hybrid DFT (HSE06) predicts that a sheet of Zr2SnPtS8 (C2/m) (2 layers) has a computed bandgap of 1.90 eV.
DFT (r2SCAN) predicts that a TiAl(11-20) slab (P-6m2, #187) (t_film = 5.7 Å) has a computed bandgap of 0.00 eV. In the lab, bulk TiAl (phase not stated) shows a band gap of 0 eV (metallic, no gap).
hybrid DFT (HSE06) gives TiSiC2 (P63mc) a computed bandgap of 1.88 eV.
DFT-LDA gives an ordered AlP0.5As0.5(11-20) slab (P3m1, #156) (t_film = 3.9 Å) a computed bandgap of 2.03 eV.
HSEsol gives a 2D sheet of rhombohedral CrBr3 (2L) a computed bandgap of 2.90 eV. As measured, bulk CrBr3 (R-3) has an optical gap of 1.48 eV (1.6 K, photoluminescence).
HSE06@PBE gives InGaSe2 (R3m) (remark: doubtful: the step to a band edge, which was taken from another method's bands, may not hold here) a computed bandgap of 0.78 eV.
revPBE gives the (11-20) surface of InAlPAs (P3m1) (10.3 Å film) a computed bandgap of 1.31 eV.
DFT (PBEsol) gives a rock-salt BaTe(110) slab (t_film = 7.4 Å) a computed bandgap of 0.86 eV.
vdW-DF-cx gives a BN(110) slab (F-43m, #216) (t_film = 10.2 Å) a computed bandgap of 2.51 eV. As measured, bulk BN (zincblende, F-43m) has a band gap of 6.4 eV (300 K).
optB88-vdW gives CsSnI2Cl (P4/mmm, #123) a computed bandgap of 0.60 eV.
DFT (PBEsol) gives a BaNbMnAs2(100) slab (I-4m2, #119) (t_film = 4.0 Å) a computed bandgap of 0.00 eV.
HSE06@PBE gives Li2AgNbS4 (P-42m, #111) a computed bandgap of 3.24 eV.
HSE06@PBE gives the (100) surface of CsKH2F4 (I422) (8.9 Å film) (remark: doubtful: the cells may differ in a second way, such as a distortion that only some of them made, so their differences needn't come from the stated change) a computed bandgap of 8.37 eV.
HSE06@PBE predicts that a LiInO2(001) slab (I41/amd, #141) (t_film = 7.1 Å) has a computed bandgap of 2.31 eV. As measured, bulk LiInO2 (tetragonal, I41/amd) has a band gap of 4.0 eV (powder, UV-vis diffuse reflectance).
HSEsol predicts that GaAs has a computed bandgap of 0.93 eV. Experimentally, it has a band gap of 1.43 eV (zincblende).
GLLB-SC predicts that beta-Ge3N4 has a computed bandgap of 3.28 eV.